First-principles data

Within evGW@r2SCAN, ZrSSe (P3m1) is found to have a theoretical largest E$_g$ near the Fermi energy of 1.079 eV and a theoretical E$_{gap}$ (HOMO-LUMO) of 1.079 eV. Experiment gives ZrSSe (P-3m1) a band gap of 1.46 eV (single crystal, n-type, approximate). Within LDA, a Zn atom occupying a Ga lattice site (Zn$_{\mathrm{Ga}}$) in BiGaTeO$_6$ (P312) (1-in-6 replacement) is found to have a theoretical largest E$_g$ near the Fermi energy of 2.231 eV and a theoretical E$_{gap}$ (HOMO-LUMO) of 0.000 eV. In experiments on undoped BiGaTeO6 (P312), the band gap is 3.49 eV (298 K, UV-vis diffuse reflectance).